First-principles data

C11H17N3O3 (Pc) by r2SCAN+rVV10 => pressure coefficient of the band gap dE_g/dP -75.3 meV/GPa, theoretical volumetric deformation potential of the energy gap 1.06 eV, theoretical logarithmic volume derivative of the minimum direct bandgap 0.97 eV, modulus of hydrostatic compression 14.0 GPa
Ba3MgGe2O8 (P-3m1) by r²SCAN => pressure coefficient of the band gap dE_g/dP 67.8 meV/GPa, theoretical volumetric deformation potential of the energy gap -6.37 eV, modulus of hydrostatic compression 94.0 GPa
Mn3Sc3S8 (C2/m) by r²SCAN => pressure coefficient of the band gap dE_g/dP -13.4 meV/GPa, theoretical volumetric deformation potential of the energy gap 1.00 eV, theoretical logarithmic volume derivative of the minimum direct bandgap 0.74 eV, logarithmic derivative of the magnetic moment with respect to volume 0.23, modulus of hydrostatic compression 75.0 GPa
C10H6O4N4 (Fmmm) by r2SCAN+rVV10 => pressure coefficient of the band gap dE_g/dP -127 meV/GPa, theoretical volumetric deformation potential of the energy gap 2.41 eV, theoretical logarithmic volume derivative of the minimum direct bandgap 2.05 eV, modulus of hydrostatic compression 19.0 GPa
MnGeF6 (P21/c) by r2SCAN+U => pressure coefficient of the band gap dE_g/dP 5.6 meV/GPa, theoretical volumetric deformation potential of the energy gap -0.13 eV, theoretical logarithmic volume derivative of the minimum direct bandgap -0.14 eV, logarithmic derivative of the magnetic moment with respect to volume -0.01, modulus of hydrostatic compression 23.9 GPa
tin sesquioxide (Sn2O3) (C2/m) by r2SCAN+rVV10 => pressure coefficient of the band gap dE_g/dP -130 meV/GPa, theoretical volumetric deformation potential of the energy gap 3.40 eV, theoretical logarithmic volume derivative of the minimum direct bandgap 4.16 eV, modulus of hydrostatic compression 26.2 GPa
magnesium tantalate (MgTa2O6) (Pbcn) by r²SCAN => pressure coefficient of the band gap dE_g/dP 6.9 meV/GPa, theoretical volumetric deformation potential of the energy gap -1.06 eV, theoretical logarithmic volume derivative of the minimum direct bandgap -0.84 eV, modulus of hydrostatic compression 155 GPa [experiment: MgTa2O6 (P42/mnm): bulk modulus 205.8 GPa (powder, high-pressure synchrotron X-ray diffraction)]
K2Ca4Si8O21 (P-1) by r²SCAN => pressure coefficient of the band gap dE_g/dP 49.0 meV/GPa, theoretical volumetric deformation potential of the energy gap -3.49 eV, theoretical logarithmic volume derivative of the minimum direct bandgap -3.72 eV, modulus of hydrostatic compression 71.2 GPa
strontium nickel niobate (Sr3NiNb2O9) (P-3m1) by r2SCAN+U => pressure coefficient of the band gap dE_g/dP -26.7 meV/GPa, theoretical volumetric deformation potential of the energy gap 4.25 eV, theoretical logarithmic volume derivative of the minimum direct bandgap 4.31 eV, logarithmic derivative of the magnetic moment with respect to volume -0.07, modulus of hydrostatic compression 159 GPa
C18H48Si4Sn (R3) by r2SCAN+rVV10 => pressure coefficient of the band gap dE_g/dP 152 meV/GPa, theoretical volumetric deformation potential of the energy gap -1.44 eV, theoretical logarithmic volume derivative of the minimum direct bandgap -1.67 eV, modulus of hydrostatic compression 9.5 GPa
K3Y(BO3)2 (Pnnm) by r²SCAN => pressure coefficient of the band gap dE_g/dP 78.5 meV/GPa, theoretical volumetric deformation potential of the energy gap -5.29 eV, theoretical logarithmic volume derivative of the minimum direct bandgap -5.29 eV, modulus of hydrostatic compression 67.3 GPa
C26H36N2O4 (P-1) by r2SCAN+rVV10 => pressure coefficient of the band gap dE_g/dP -220 meV/GPa, theoretical volumetric deformation potential of the energy gap 2.33 eV, theoretical logarithmic volume derivative of the minimum direct bandgap 2.35 eV, modulus of hydrostatic compression 10.6 GPa